Computed values

- Cs2HF in P4/mmm, no. 123: DFT (r2SCAN) heat of formation -1.51 eV atom⁻¹
- Au2SO4 in Ccce: r2SCAN+D4 net spin moment 0.00 μB per atom
- Cu2ZnI4 in I-42m, no. 121: the Wannier-Mott model (on r2SCAN's masses and permittivity) Wannier exciton Bohr radius a_X 14.3 Å, exciton binding energy in the hydrogenic Wannier model 0.098 eV
- KRh2As2 in I4/mmm: DFT (r2SCAN) density 6.11 g/cc, E_hull (compound itself excluded from the hull) -123 meV per atom, crystal binding energy relative to isolated atoms 4.20 eV atom⁻¹, density of states at the Fermi energy 0.29 per eV per atom
- LuPO4 in Cmcm: DFT (r2SCAN) volume 11.6 A^3/atom; vs measured: LuPO4 (I41/amd): volume 11.44 Å³/atom (298 K, diffraction)
- KNaZn2Cl6 in C2/c, no. 15, temperature: 300: Boltzmann equation in PET-MAD, on a structure that the potential relaxed and DFT didn't κ_C/(κ_P + κ_C) at 300 K (phonon BTE, ML potential) 37 %, MLIP-BTE ratio of four-phonon to total scattering for heat-conducting modes at T = 300 K 16 %, cutoff MFP giving half of the total lattice thermal conductivity at 300 K by the BTE with a machine-learned force field 8.0 nm
- MgAl2Te4 in R-3m, no. 166, element: Te: DFT (r2SCAN) average Te 3d5/2 screening shift 1.18 eV
- Na3Cu3As2 in R-3m, no. 166: r2SCAN+rVV10 calculated Kane energy E_P of the lowest direct interband transition 3.75 eV
- K3Au3Sb2 in R-3m, no. 166: an independent-particle absorption spectrum (r2SCAN, shifted to HSE06's gap) IPA optical dielectric constant 9.83, polarization anisotropy of the absorption onset 0.57 eV, calculated offset of the absorption edge above E_g 0.09 eV
- HfGeTe4 in Pmn21, no. 31: derived from a calculation of effective masses (r2SCAN on HSE06+D3's structure, without spin-orbit coupling) ⟨m_h*⟩ parallel to the layers (r²SCAN) 0.51 mₑ
- Cs2BiGaBr6 in Fm-3m, no. 225: hybrid DFT (HSE06) calculated band gap 0.89 eV
- CdZnOF2 in R3m, no. 160: rev-vdW-DF2 heat of formation -1.82 eV atom⁻¹
- B2 ScPt in Pm-3m, no. 221: DFT (r2SCAN) minimum plasma frequency over polarization directions 7.44 eV, integrated solar absorptance A_sol of an optically flat surface 34 %, plasmonic quality factor −ε_1/ε_2 at 633 nm 0.98, reflectance (633 nm) 64 %, visible light transmittance of a film 10 nm thick 57 %
- Sc2ReC3 in P63/mmc, no. 194: DFT (r2SCAN) volume 11.3 A^3/atom
- Th3N4 in R-3m, no. 166: DFT (r2SCAN) density 10.50 g/cc, crystal binding energy relative to isolated atoms 7.12 eV atom⁻¹; vs measured: density 10.54 g/cm³ (Al4C3 type, 298 K, X-ray density, X-ray powder diffraction)
- Ba5Rh6Sb6 in Im-3m, no. 229: a learned potential, quasi-harmonic to first order, on a structure that the potential relaxed and DFT didn't average linear thermal expansion coefficient at 300 K (machine-learning potential) 11.3 ×10⁻⁶ K⁻¹, average coefficient of linear thermal expansion between 300 and 1000 K from a machine-learned interatomic potential 11.5 ×10⁻⁶ K⁻¹, Grüneisen γ (300 K, ML potential) 1.62, thermal pressure coefficient αK_T at 300 K (MLIP) 2.60 MPa/K, a-axis CTE at 300 K (MLIP) 11.3 ×10⁻⁶ K⁻¹, MLIP-predicted axial thermal expansion coefficient α_b at 300 K 11.3 ×10⁻⁶ K⁻¹
- K3AlF6 in Fm-3m, no. 225: hybrid DFT (HSE06) calculated smallest direct band-gap energy E_g,dir 8.83 eV
- CdSnSe2 in R-3m, no. 166: DFT (PBEsol) density 6.63 g/cc, density of states at the Fermi energy 0.08 per eV per atom
- LaCuS2 in P21/c, no. 14: DD-r2SCANH with spin-orbit coupling DD-r2SCANH minimum direct gap minus fundamental gap 0.00 eV
- KTl(CN)4 in Cmmm, no. 65: r2SCAN, of the electrons alone, at long wavelengths index of refraction (n) 1.491, birefringence Δn 0.042
- CsI2Br in R3m, no. 160: r2SCAN+rVV10 net spin moment 0.00 μB per atom
- SrGaSi in P-6m2: r2SCAN, for the best-conducting or the mean polarisation photon energy for an interband contribution of 1 to the imaginary permittivity (light polarized along the best-conducting direction or polarization-averaged) 0.75 eV
- Li2PdPt in R3m, no. 160: r2SCAN, for the best-conducting or the mean polarisation lowest plasmon energy for the most conductive or the average polarisation 8.98 eV
- PrB2C2 in I4/mcm, no. 140: DFT (r2SCAN) heat of formation -0.48 eV atom⁻¹